crystal & symmetry & case & functional & remark & cell volume per atom [A^3/atom] & observed \\
\hline
Mo$_2$Ti$_2$C$_3$N & R$\bar{3}$m & - & r2SCAN+rVV10 & - & 10.0 & - \\
NiCo$_2$Ge & P4/mmm & - & MACE-MPA-0 (machine-learned potential) & doubtful: it relaxed to a cell whose proportions differ from the given one's by over 8% & 11.4 & - \\
PAt3 & R-3 & - & rev-vdW-DF2 & - & 37.6 & - \\
AgCaAs & P$\bar{6}$2m & - & N12-SX & - & 21.1 & volume 21.32 Å³/atom (diffraction) \\
GaAlMo$_4$W$_2$ & P$\bar{1}$ & Pmmm ordering & r²SCAN & - & 15.2 & - \\
Rh$_3$W & Pm$\bar{3}$m & - & GGA-PBEsol & - & 13.9 & Rh3W (P63/mmc): volume 14.00 Å³/atom (diffraction) \\
IrLi$_2$CuH$_6$ & P$\bar{3}$m1 & - & r²SCAN & - & 9.6 & - \\
Heusler AlPd$_2$Ti & Fm$\bar{3}$m & - & EAM (force field) & - & 16.6 & - \\
Pt$_2$SnS$_2$Se$_4$ & P3m1 & - & rev-vdW-DF2 & - & 21.6 & - \\
MoTaN & P4/nmm & [001] axis strained uniaxially by +2% & GGA-PBEsol & - & 12.3 & unstrained MoTaN (P4/nmm): volume 12.34 Å³/atom (diffraction) \\
Ba$_3$N & Cmme & - & r²SCAN & - & 44.2 & - \\
C$_3$H$_6$N$_8$O$_6$ & P$\bar{1}$ & at 1 GPa & r2SCAN+D3(BJ) & - & 9.3 & C3H6N8O6 (P-1) at ambient pressure: volume 10.13 Å³/atom (298 K, diffraction) \\
CS14 & R-3m & at 0.5 GPa & r2SCAN+D3(BJ) & - & 24.6 & CS14 (R-3m) at ambient pressure: volume 25.30 Å³/atom (diffraction) \\
AuSbAs & P2$_1$3 & at 1 GPa & HSE & - & 22.3 & - \\
WRu2Ni3Al4 & P4mm & - & r²SCAN & - & 12.7 & - \\
SnNbS$_2$Se$_2$ & R3m & at 3 GPa & r2SCAN+D3(BJ) & - & 20.9 & - \\
C$_6$H$_2$Br$_2$N$_2$O & P2$_1$2$_1$2$_1$ & - & r2SCAN+D3(BJ) & - & 14.0 & volume 13.87 Å³/atom (200 K, diffraction) \\
Sn$_2$Ni$_2$SrBa & Cm & +0.75% isotropic strain within the (001) plane & r²SCAN & - & 26.8 & - \\
Cd$_2$RuZr$_6$ & P$\bar{6}$2m & - & HSE & - & 21.7 & - \\
HgPbSe$_2$ & I$\bar{4}$2d & - & DFT-LDA & - & 32.4 & - \\
In$_4$CuAg$_2$ & C2/m & at 3 GPa & GGA-PBEsol & - & 19.7 & - \\
LaAuSbBi & Pmm2 & [001] axis strained uniaxially by -2% & PET-OMAD-S (machine-learned potential) & - & 26.0 & - \\
Ti3Mo5 & Im-3m & - & r²SCAN & - & 15.7 & - \\
MgPd5Cd2 & I4/mmm & - & PET-MAD-S 1.6 (machine-learned potential) & - & 16.1 & - \\
SnAgMn$_2$S$_4$ & I$\bar{4}$2m & - & MACE-MPA-0 (machine-learned potential) & - & 23.8 & - \\
In$_4$NiPd$_2$ & R$\bar{3}$m & - & SevenNet-l3i5 (machine-learned potential) & - & 20.8 & - \\
Sr$_4$Li$_4$As$_3$P & Pm & at 1 GPa & r²SCAN & doubtful: the cell isn't fully relaxed & 22.3 & - \\
V5Si3 & I4/mcm & - & GGA-PBEsol & - & 12.7 & volume 13.21 Å³/atom (diffraction) \\
BaSr3SeTe3 & Amm2 & -2% biaxial strain in the (010) plane & PET-OMAD-S (machine-learned potential) & - & 34.6 & - \\
VSrF$_6$ & R$\bar{3}$m & - & ωB97X & - & 12.8 & - \\
MoNbO$_5$ & Pmma & - & GGA-PBEsol & - & 12.3 & - \\
Sr4SnS5 & I4/m & - & r²SCAN & - & 27.1 & - \\